Computed values

HSE run on MnAu2 [No. 139] finished: single-crystal elastic constant C13 = 102.1 GPa, single-crystal elastic constant C33 = 177.2 GPa, single-crystal elastic constant C44 = 55.34 GPa, maximum atom-resolved spin moment = 4.440 μ_B, Poisson's ratio (Voigt–Reuss–Hill average) = 0.396; vs expt.: ordered moment 3 μB (CaC2 type, for Mn)
GLLB-SC run on BeP2 (beryllium diphosphide) [No. 14], (010) in-plane biaxial strain of +1%, no out-of-plane cell relaxation finished: calculated min. direct gap = 1.851 eV
r2SCAN+D3(BJ) run on Re3S5Se [P3m1] finished: volume = 19 A^3/atom
SCAN+rVV10 run on Sc2NbAs3 [No. 139] (remark: doubtful: the cell isn't fully relaxed) finished: density of states within about 0.2 eV of the Fermi energy = 0.531 states/eV per atom
DFT-LDA run on TaTiSe4 [P-3m1] (remark: doubtful: it includes the strain energy of another functional's geometry) finished: E_f = -1.0 eV per atom
SevenNet-l3i5 (machine-learned potential) run on MoCo3Si2 [P4/mmm] finished: Voigt–Reuss–Hill shear modulus = 86.32 GPa, VRH-averaged elastic modulus E = 237.9 GPa, single-crystal elastic constant C11 = 379.2 GPa, single-crystal elastic constant C12 = 287.8 GPa, single-crystal elastic constant C13 = 303.5 GPa, single-crystal elastic constant C33 = 373.6 GPa
DFT-LDA run on Pd6CoAl2 [Fmmm] (remark: not the ground state) finished: net magnetization = 0.2 Bohr magnetons per atom
AM05 run on Ti2FeCu [No. 123] finished: density of states within about 0.2 eV of the Fermi energy = 0.952 states/eV per atom, average v_F = 2.457 10⁵ m/s
r²SCAN run on Sr2Pt4Si3 [No. 119], ε_biax = -2% in the (100) plane finished: density of states within about 0.2 eV of the Fermi energy = 0.577 states/eV per atom, elastic strain energy = 8.362 meV per atom, average in-plane stress (σ_xx + σ_yy)/2 (tensile > 0) = -3.432 GPa
DFT-LDA run on Ge3S2Te4 [No. 156], pressurized to 2 GPa finished: volume = 23 A^3/atom
r²SCAN run on Cd5OS4 [I-4m2] finished: hole conductivity effective mass (directional harmonic mean) = 0.352 m₀, Voigt–Reuss–Hill shear modulus = 16.31 GPa, VRH-averaged elastic modulus E = 45.27 GPa, single-crystal elastic constant C11 = 101.5 GPa, single-crystal elastic constant C12 = 48.26 GPa
r2SCAN+rVV10 run on Zr3Se2Te4 [No. 164], ε_biax = -1.5% in the (0001) plane finished: calculated E_g = 0.0 eV
GGA-PBEsol run on V2Co3Cu [No. 38] finished: density ρ = 8.459 g/cm^3, avg. NN distance r_NN = 2.377 angstrom, a = 4.133 angstrom, b-axis lattice constant = 4.125 angstrom, c-axis lattice parameter = 7.880 angstrom, average of the 12 shortest interatomic distances from the Cu site = 2.563 angstrom
HSE run on TaAg2Al2Ge [I4/mmm] finished: lowest ω_opt(Γ) (< 0 if imaginary) = -43.62 cm⁻¹
r²SCAN run on Pt2CuAl [No. 10], uniaxial [001] strain of +2% finished: maximum first-shell Pt–neighbour separation r_max = 2.841 angstrom, average strain perpendicular to the loading direction = -0.726 %
HSE03 run on NiPt3Si8 [No. 221] finished: density of states within about 0.4 eV of the Fermi energy = 0.254 states/eV per atom
GGA-PBEsol run on nickeline (nickel monoarsenide) [No. 194] finished: density of states within about 0.2 eV of the Fermi energy = 0.566 states/eV per atom, average v_F = 5.467 10⁵ m/s
r²SCAN run on high-pressure clinoenstatite (MgSiO3) [C2/c], +3.6% shear strain between [001] and [010] finished: elastic strain energy = 4.134 meV per atom, σ_shear = 3.654 GPa
GGA-PBEsol run on stannite CZGeSe, ε_biax = +1.5% in the (110) plane finished: elastic strain energy = 3.514 meV per atom, average in-plane stress (σ_xx + σ_yy)/2 (tensile > 0) = 1.754 GPa
HSE run on Sr6SiGeO2 [No. 123] finished: calculated E_g = 0.3 eV
SevenNet-l3i5 (machine-learned potential) run on Fe5CoPd4 [No. 65] finished: lowest ω_opt(Γ) (< 0 if imaginary) = 37.80 cm⁻¹
r2SCAN+rVV10 run on Pb3Mg2S5 [No. 160] finished: electron effective mass = 0.55 m₀
r²SCAN run on Au2Sn [No. 225] finished: volume = 22 A^3/atom
HSE run on rocksalt yttrium(III) nitride [No. 225], +2.25% [001]/[110] shear strain finished: calculated min. direct gap = 1.485 eV, elastic strain energy = 3.128 meV per atom, σ_shear = 3.064 GPa; vs expt.: unstrained YN (Fm-3m): smallest direct gap 1.45 eV (powder, optical absorption edge)